{"compound": "tetragonal W4Ti3", "space_group": "I4mm", "method": "MACE-MPA-0 (machine-learned potential)", "lowest zone-centre optic mode frequency (negative when imaginary) [cm-1]": 12.49}
{"compound": "hexagonal VN", "space_group": "P6_3mc", "method": "PET-OMat-S (machine-learned potential)", "volume per atom [Å3/atom]": 10.9, "experimental value": "VN (Fm-3m): volume = 8.79 Å³/atom (diffraction)"}
{"compound": "TiMoTe4", "system": "2D form", "method": "r²SCAN+SOC", "calculated Eg [eV]": 0.00}
{"compound": "hexagonal KCo2Zn9", "space_group": "P6/mmm", "method": "PBEsol", "density of electronic states g(E) within roughly 0.4 eV on either side of the Fermi level [states/eV per atom]": 0.538}
{"compound": "SnSi4Ge5", "space_group": "Cm", "method": "PET-OMAD-S (machine-learned potential)", "Debye temperature ΘD from the average sound velocity [K]": 346.6}
{"compound": "rutile TiO2", "system": "+1% isotropic strain within the (001) plane", "method": "PET-OMat-S (machine-learned potential)", "strain-induced change in total energy [meV per atom]": 2.204, "average in-plane stress (σxx + σyy)/2 (tensile > 0) [GPa]": 3.267}
{"compound": "monoclinic SnPbBr4", "space_group": "P2/m", "system": "[010], [001] shear strain component = +5.4%", "method": "rev-vdW-DF2", "strain-induced change in total energy [meV per atom]": 3.284, "shear stress [GPa]": 0.566}
{"compound": "rhombohedral CoNi4Si10", "space_group": "R-3m", "system": "external pressure of 6 GPa", "method": "PBEsol", "density of electronic states g(E) within roughly 0.4 eV on either side of the Fermi level [states/eV per atom]": 0.212}
{"compound": "TaC", "space_group": "P63/mmc", "method": "PBE", "volume per atom [Å3/atom]": 13.1, "experimental value": "TaC (Fm-3m): volume = 11.04 Å³/atom (diffraction)"}
{"compound": "hexagonal In2GaAlO6", "space_group": "P-6m2", "method": "PBEsol", "elastic modulus C33 [GPa]": 298.1, "elastic modulus C44 [GPa]": 101.9, "VRH Poisson's ratio": 0.311, "polycrystalline longitudinal sound velocity [km/s]": 6.965, "polycrystalline shear wave velocity [km/s]": 3.647, "Debye temperature ΘD from the average sound velocity [K]": 541.9}
{"compound": "rhombohedral Al2NP", "space_group": "R3m", "method": "MACE-MPA-0+D3(BJ) (machine-learned potential)", "remark": "without LO-TO splitting", "ω_max(Γ) [cm-1]": 654}
{"compound": "rhombohedral HfSiC2", "space_group": "R3m", "system": "+1.5% [1-100] uniaxial strain", "method": "r2SCAN", "direction-averaged hole mass mh (harmonic mean) [m0]": 1.034}
{"compound": "rhombohedral LiBa3VO6", "space_group": "R-3c", "method": "PBE+U", "volume per atom [Å3/atom]": 15.5}
{"compound": "rhombohedral CuNbO3", "space_group": "R3c", "method": "PBE", "remark": "doubtful", "me* [m0]": 1.30}
{"compound": "CsKRuF6", "space_group": "F-43m", "method": "PW91", "remark": "doubtful: it includes the strain energy of another functional's geometry", "heat of formation [eV/atom]": -2.31}
{"compound": "rhombohedral Ti3Ta2Nb2N7", "space_group": "R3m", "method": "WC", "density of electronic states g(E) within roughly 0.4 eV on either side of the Fermi level [states/eV per atom]": 0.433}
{"compound": "rhombohedral NaLuSe2", "space_group": "R-3m", "system": "at the lattice parameters of NaLuS2", "method": "HSE06@PBE", "calculated Eg [eV]": 2.43}
{"compound": "TiIrNi2Si4", "space_group": "Pm", "method": "PW91", "volume per atom [Å3/atom]": 13.2}
{"compound": "tetragonal In2TeSe", "space_group": "P4/mmm", "method": "r2SCAN", "lattice constant a [Å]": 3.706, "c [Å]": 7.618, "D_calc [g/cm³]": 6.922, "average nearest-neighbor distance [Å]": 3.198, "min. In–1NN distance [Å]": 3.155, "distance from In to its farthest first-shell neighbor [Å]": 3.706}
{"compound": "InBAlN3", "space_group": "P21", "system": "-3.6% uniaxial strain along [010]", "method": "WC", "calculated lowest direct bandgap [eV]": 2.631}
{"compound": "α-NaFeO2-type KBiS2", "method": "PBE+D4", "lowest zone-centre optic mode frequency (negative when imaginary) [cm-1]": 77.76}
{"compound": "MoO3-II", "method": "r2SCAN", "calculated Eg [eV]": 2.09, "experimental value": "MoO3 (orthorhombic layer structure, Pbnm, Pnma): band gap = 3.05 eV (298 K)"}
{"compound": "trigonal Bi2SbTe3", "space_group": "P3m1", "method": "PET-OMAD-S+D3(BJ) (machine-learned potential)", "heat of formation [eV/atom]": -0.15}
{"compound": "rhombohedral AuAg3In", "space_group": "R3m", "method": "r2SCAN", "heat of formation [eV/atom]": 0.02}
{"compound": "rhombohedral Al2PAs", "space_group": "R3m", "system": "-2.4% isotropic strain within the (0001) plane", "method": "PBEsol", "lattice constant a [Å]": 3.847, "c [Å]": 19.58, "D_calc [g/cm³]": 3.174, "average nearest-neighbor distance [Å]": 2.372, "min. P–1NN distance [Å]": 2.360, "distance from P to its farthest first-shell neighbor [Å]": 2.366}
{"compound": "trigonal Ga7AlP8", "space_group": "P3m1", "method": "r2SCAN", "heat of formation [eV/atom]": -0.53}
{"compound": "monoclinic Pt2CoIrSi4", "space_group": "Pm", "method": "PBE", "density of electronic states g(E) within roughly 0.2 eV on either side of the Fermi level [states/eV per atom]": 0.194}
{"compound": "Ni2CuSn", "space_group": "F-43m", "method": "PBEsol", "density of electronic states g(E) within roughly 0.2 eV on either side of the Fermi level [states/eV per atom]": 0.546, "average vF [10⁵ m/s]": 6.252}
{"compound": "tetragonal MoReS6", "space_group": "P4/m", "system": "external pressure of 4 GPa", "method": "r²SCAN+SOC", "density of electronic states g(E) within roughly 0.2 eV on either side of the Fermi level [states/eV per atom]": 0.326}
{"compound": "rhombohedral In3Al2As5", "space_group": "R3m", "system": "-1% isotropic strain within the (0001) plane", "method": "PBEsol", "strain-induced change in total energy [meV per atom]": 2.149, "average in-plane stress (σxx + σyy)/2 (tensile > 0) [GPa]": -1.336}
{"compound": "cubic GaSe", "space_group": "Fm-3m", "method": "r2SCAN", "remark": "doubtful: it includes the strain energy of another functional's geometry", "heat of formation [eV/atom]": -0.42, "experimental value": "GaSe (phase not stated): formation enthalpy = -35 kcal/mol (298 K, combustion calorimetry)"}
{"compound": "monoclinic TaZr3Si3Ge", "space_group": "Pm", "method": "PET-MAD-S 1.6 (machine-learned potential)", "remark": "without LO-TO splitting", "ω_max(Γ) [cm-1]": 414}